DFT results

We ran DD-r²SCANH with spin-orbit coupling on rubidium hexafluorobismuthate (R3̄) and found that its calculated energy gap is 8.37 eV.

When CsTaOF₄ (P4/m) is calculated with r²SCAN+rVV10, the calculated energy gap is 5.12 eV.

We ran r²SCAN+rVV10 on YAuTe₂ (P3̄m1) and found that its calculated energy gap is 0.20 eV.

We ran DFT-r2SCAN on CsMg₂Zn₂P₃ (Pmmm) and found that its calculated energy gap is 1.43 eV.

When Fe₄Pt (I4/m) is calculated with DFT-r2SCAN, the calculated energy gap is 0.00 eV.

We ran GW (G0W0 from r²SCAN) on magnesite (magnesium carbonate) (start: r²SCAN) and found that its calculated energy gap is 9.14 eV.

We ran DFT-HSE06 on AgNiF₃ (Cmcm) and found that its calculated energy gap is 3.72 eV.

We ran DFT-HSE06 on Li₃GaP₂ (Cmce) and found that its calculated energy gap is 1.95 eV. When it is measured, the band gap is 2.18 eV (powder, UV-Vis reflectance).

When N₂S₅O₄I₄ (C2) is calculated with r²SCAN+D3, the calculated energy gap is 0.97 eV.

When LiBeAs (R3m) is calculated with DFT-HSE06, the calculated energy gap is 1.63 eV.

We ran DFT-HSE06 on half-Heusler TmPtSb (remark: 4f levels left out) and found that its calculated energy gap is 0.67 eV.

When Mg₂ZnWO₆ (R3) is calculated with DFT-HSE06, the calculated energy gap is 4.59 eV.